When an isolated sheet of PbGeCTe is calculated with DFT (PBE), the density of states within about 0.2 eV of the Fermi level is 0.226 states/eV per atom.

When hcp Cu (ε_biax = -2% in the (0001) plane) is calculated with EAM (force field) (remark: without LO-TO splitting), the highest zone-center phonon is 260 cm-1.

We ran MEAM (force field) on CoFeNi6 in Cmmm, orthorhombic and found that its lowest optical phonon at the zone centre (negative if imaginary) is 144.8 cm⁻¹.

We ran MACE-MPA-0 (machine-learned potential) on CaZrSb2 in R-3m, rhombohedral and found that its elastic constant C44 is 43.25 GPa, its Poisson's ratio (Hill average) is 0.242, its longitudinal speed of sound in a polycrystal is 4.108 km/s, its transverse speed of sound in a polycrystal is 2.395 km/s and its elastic Debye temperature is 259.6 K.

When NbPt2SeTe5 in P3m1, trigonal is calculated with r2SCAN meta-GGA (remark: doubtful: it includes the strain energy of another functional's geometry), the formation energy is -0.5 eV/atom.

When Ba3HfTiO7 in I4mm, tetragonal is calculated with MACE-MPA-0 (machine-learned potential) (remark: without LO-TO splitting), the highest zone-center phonon is 650 cm-1.

When LiAgGa2S4 in I-42m, tetragonal (ε_biax = +2.4% in the (001) plane) is calculated with DFT (PBEsol), the strain normal to the (001) plane is -2.707 %.

We ran DFT (PBEsol) on MnFeNi2P2 in Pmn2_1, orthorhombic and found that its longest distance from Mn to its first shell of neighbours is 2.339 Å.

We ran HSE06 hybrid DFT on cubic PbTiO3 in Pm-3m (at 5 GPa) and found that its theoretical smallest direct gap is 2.663 eV.

We ran MS2 on Co2AgAl in P-6m2, hexagonal (remark: doubtful: it includes the strain energy of another functional's geometry) and found that its formation energy is 0.0 eV/atom.

When Mn2AlAs in P2_1, monoclinic is calculated with LAK (remark: doubtful: it includes the strain energy of another functional's geometry), the formation energy is 0.0 eV/atom.

We ran PET-OMat-S (machine-learned potential) on ZrTiO4 in C2/m (+1.5% biaxial strain in the (010) plane, other dimensions held) and found that its energy relative to the unstrained cell is 6.759 meV/atom and its mean in-plane stress, positive in tension is 5.097 GPa.

When AgSbCl4 in P3m1, trigonal is calculated with DFT-LDA (remark: doubtful), the hole mass (harmonic mean over directions) is 1.685 m_e.

When Ta2O5 in Cmmm, orthorhombic is calculated with PET-OMat-S (machine-learned potential), the volume is 14 Å³/atom. Experiment gives Ta2O5 (Pmmm) a volume of 12.73 Å³/atom (diffraction).

We ran PET-OMat-S (machine-learned potential) on Ru7Ni in P4/mmm, tetragonal (remark: without LO-TO splitting) and found that its highest zone-center phonon is 236 cm-1.

When SrZrPd4Al4 in P4mm, tetragonal is calculated with MACE-MPA-0 (machine-learned potential), the lowest optical phonon at the zone centre (negative if imaginary) is 52.45 cm⁻¹.

We ran GLLB-SC on SnTiSe4 in I-4, tetragonal and found that its theoretical smallest direct gap is 1.646 eV.

When Hg4SSeTe2 in P-42m is calculated with PET-OMat-S+D3(BJ) (machine-learned potential) (remark: without LO-TO splitting), the highest zone-center phonon is 220 cm-1.

When ordered Mo0.25W0.75 in Fm-3m, cubic (+2% (001) biaxial strain, out-of-plane dimension fixed) is calculated with PET-MAD-S 1.6 (machine-learned potential), the energy relative to the unstrained cell is 19.99 meV/atom and the mean in-plane stress, positive in tension is 9.765 GPa.

When Hg6S3Te2Se in P31m, trigonal (with the lattice vectors of Cd6S3Te2Se) is calculated with DFT (PBE) (remark: without LO-TO splitting), the highest zone-center phonon is 239 cm-1.

When Ru3Co2Ga5 in R-3m is calculated with DFT (PBE), the volume is 13 Å³/atom.

We ran PBE0@PBE on Cd3ZnTe2Se2 in Cmm2, orthorhombic (ε_biax = -0.5% in the (010) plane) and found that its theoretical band gap is 1.9 eV.

When MgZn2O3 in Imm2, orthorhombic is calculated with DFT (PBE), the volume is 12 Å³/atom.

When ordered Ta0.5Nb0.5P in Imm2, orthorhombic is calculated with PET-MAD-S 1.6+D3(BJ) (machine-learned potential), the formation energy is -1.1 eV/atom.

We ran DFT-LDA on TaWCo6 in P4/mmm (remark: doubtful) and found that its formation energy is -0.3 eV/atom.

We ran MACE-MPA-0 (machine-learned potential) on TaNbO5 in Cm, monoclinic and found that its volume is 14 Å³/atom.

When TaTiSi2 in R-3m, rhombohedral is calculated with DFT (PBEsol), the density is 7.253 g/cm³, the mean distance to the nearest neighbour is 2.526 Å, the lattice constant a is 3.573 Å, the lattice constant c is 17.70 Å and the mean distance from the Ta site to its 6 nearest neighbours is 2.558 Å.

We ran r2SCAN meta-GGA on fcc Ta and found that its density of states within about 0.2 eV of the Fermi level is 1.183 states/eV per atom and its mean Fermi velocity is 5.570 10⁵ m/s.

We ran DFT (PBE) on RhCo in P4/mmm, tetragonal and found that its volume is 13 Å³/atom.

When ordered Cd0.125Zn0.875O in Amm2, orthorhombic is calculated with MACE-MPA-0 (machine-learned potential), the shear modulus (Hill average) is 36.54 GPa, the Young's modulus (Hill average) is 99.50 GPa, the Poisson's ratio (Hill average) is 0.362, the longitudinal speed of sound in a polycrystal is 5.480 km/s, the transverse speed of sound in a polycrystal is 2.551 km/s and the elastic Debye temperature is 364.6 K.

When Si2CGe in P-4m2, tetragonal is calculated with MACE-MPA-0 (machine-learned potential) (remark: doubtful: it relaxed to a cell whose proportions differ from the given one's by over 8%), the elastic constant C44 is 52.79 GPa, the Poisson's ratio (Hill average) is 0.324 and the Vickers hardness (empirical estimate) is 6.666 GPa.

When In2Ag4Cl5Br in P3m1, trigonal is calculated with DFT (PBE), the density is 3.916 g/cm³, the mean distance to the nearest neighbour is 2.723 Å, the lattice constant a is 4.371 Å, the lattice constant c is 23.54 Å and the mean distance from the In site to its first shell of neighbours is 3.074 Å.